Computed values

compound	symmetry	case	theory	remark	result	experiment
ZrGaSi2	I4/mmm	-	r²SCAN	-	average volume per atom 16.1 Å³ per atom	-
CdHg4Zn3Te8	P3m1	-	Stillinger-Weber (force field)	-	bulk elastic modulus 47 GPa	-
Mn3CdN	Pm-3m	-	PET-OMat-S (machine-learned potential)	not the ground state	average volume per atom 12.9 Å³ per atom	-
V5Cu	Cmmm	-	r²SCAN	-	average volume per atom 13.0 Å³ per atom	-
TiCuAl4	Amm2	-	rMS-RPBEl	-	formation energy from the elements -0.28 eV per atom	-
Pd3AgCu2	P-3m1	+3.6% shear strain between [11-20] and [0001]	HISS	-	density of states N(E) averaged over approximately EF ± 0.2 eV 0.266 states/eV per atom; strain-induced change in total energy 2.557 meV atom⁻¹; shear stress 1.658 GPa	-
rock-salt HgS	Fm-3m	-	HSE06	-	average volume per atom 20.9 Å³ per atom	HgS (F-43m): volume = 25.05 Å³/atom (diffraction)
Na3Hg2In3Te8	P-4	-	PBEsol	-	formation energy from the elements -0.41 eV per atom	-
Mg2Ga2S3Te2	P-3m1	in the Mg2Al2S3Te2 lattice	HSE06+D3	-	computed band gap Eg 2.11 eV	-
RbMgAuS2	Cmme	-	HSE06	-	average volume per atom 26.4 Å³ per atom	-
Mg2Ge2PAs3	C2	-	PBEsol	doubtful	static dielectric constant κ 13.8	-
PoSe2	C2/m	-	LDA	-	computed band gap Eg 0.41 eV	-
NbAgCo3Ni	R3m	-	LDA	doubtful	formation energy from the elements -0.09 eV per atom	-
MgHgZnSe3	P3m1	-	PET-MAD-S 1.6 (machine-learned potential)	-	average volume per atom 26.2 Å³ per atom	-
AlPN2	P-4m2	in the AlBN2 lattice	LDA	-	density of states N(E) averaged over approximately EF ± 0.2 eV 0.335 states/eV per atom	-
Li2ZnCl4	P-42m	-	SG4	-	average high-frequency dielectric constant 2.661; long-wavelength refractive index n∞ averaged over polarisation directions 1.631; optical anisotropy Δn (ne − no) 0.015	-